| Crystal | Space group | Theory | Remark | Volume per atom [Å³ per atom] | expt. |
|---|---|---|---|---|---|
| Ge5Si2C | #35 | r2SCAN | - | 18.9 | - |
| ReSTe | P-1 | HSE06+D3 | - | 21.8 | ReSTe (F-43m): volume 21.19 Å³/atom (diffraction) |
| Ru4Al4NiCu | #83 | MS-PBEl | - | 12.9 | - |
| Sb2Se3 | P21/c | PET-OMAD-S+D3(BJ) (machine-learned potential) | doubtful | 24.3 | Sb2Se3 (Pnma): volume 27.09 Å³/atom (diffraction) |
| NbIrB3 | Cmcm | PET-MAD-S 1.6 (machine-learned potential) | - | 9.5 | - |
| HfNiGe | F-43m | r2SCAN | - | 16.4 | - |
| ζ-Fe2N-type CV2 | - | PET-OMAD-S (machine-learned potential) | - | 10.6 | volume 10.99 Å³/atom (diffraction) |
| ordered MgS0.2Se0.8 | #71 | PET-OMat-S (machine-learned potential) | - | 20.3 | - |
| Ga3Zn3Hf | #166 | HSEsol | - | 17.6 | - |
| ZnKSb | #194 | HSE06 | - | 31.8 | volume 31.24 Å³/atom (diffraction) |
| Zr4Ti2NbBi | Amm2 | vdW-DF2 | - | 22.8 | - |
| Al2CO | #122 | r2SCAN | - | 11.1 | - |